NbVC (niobium vanadium carbide) (space group P3m1), (11-20) face, 7.5 Å film by SevenNet-l3i5 (machine-learned potential) → surface formation energy 3.0 J m-2
KNa3 (space group Fm-3m) by DFT (PBE) (remark: doubtful) → ΔH_mix from the Im-3m end members K and Na 8.035 meV per atom
TaTiS2Se2 (space group C2/m) by PBE+D3(BJ) → V/N 20 A^3/atom
zinc-blende BP (110), 8.0 Å film by HSE06@PBE → calculated minimum vertical band gap 2.104 eV; vs expt.: BP (F-43m): smallest direct gap = 4.25 eV (film, photo- and electroreflectance)
BaSrF4 (barium strontium fluoride) (space group Pmn21), (100) face, 8.0 Å film by HSE06@PBE → ionization energy 8.8 eV
Ni3Bi4 (space group C2/m) by MACE-MPA-0 (machine-learned potential) → lowest Γ-point phonon frequency excluding acoustic modes (imaginary reported as negative) 58.43 1/cm
fcc La by DFT (r2SCAN) → B_0 22 GPa; vs expt.: bulk modulus = 24.8 GPa (fcc)
Si3C2Ge (space group I-4m2), (100) surface, 9.8 Å film by DFT (PBEsol) → ⟨d_NN⟩ 1.956 Å, slab thickness between the outermost nuclei 9.583 Å, smallest interatomic separation 1.808 Å